Simulation summary

We ran HSE06@PBE on a sheet of HfZrS4 (+2.4% uniaxial strain along a shortest lattice vector) and found that its valence band maximum below the vacuum level is 6.88 eV.
We ran r²SCAN+rVV10 on Al2B4N5P in P3m1 and found that its density of states within about 0.4 eV of the Fermi energy is 0.183 states/eV per atom.
As measured, unstrained AlAs (F-43m) has a volume of 22.67 Å³/atom (diffraction). When cubic AlAs (+2.4% strain applied along the [001] axis) is calculated with SCAN, the mean atomic volume is 23.0 Å³ per atom.
When S7SeTaW3 in P3m1 ((0001)-plane biaxial strain: +3%) is calculated with GFN1-xTB (tight binding), the density of states within about 0.4 eV of the Fermi energy is 0.242 states/eV per atom, the elastic strain energy is 20.24 meV per atom and the mean in-plane normal stress in the tension-positive convention is 5.975 GPa.
We ran LDA on the zirconium nitride ZrN in P63/mmc (-0.75% strain applied along the [11-20] axis) and found that its density of states within about 0.2 eV of the Fermi energy is 0.260 states/eV per atom, its elastic strain energy is 0.988 meV per atom and its uniaxial stress (tension positive) is -3.445 GPa.
We ran PET-OMat-S (machine-learned potential) on Au2AgBi intermetallic in P-6m2 and found that its mean atomic volume is 23.7 Å³ per atom.
In the lab, YN (Fm-3m) shows a smallest direct gap of 1.45 eV (powder, optical absorption edge). When the yttrium nitride YN in P63/mmc (wurtzite starting geometry) is calculated with WC, the calculated direct gap Eg,dir is 0.920 eV.
Experiment gives O2Si (Cc) a volume of 14.74 Å³/atom (diffraction). When O2Si in Cc is calculated with PBEsol, the mean atomic volume is 15.5 Å³ per atom.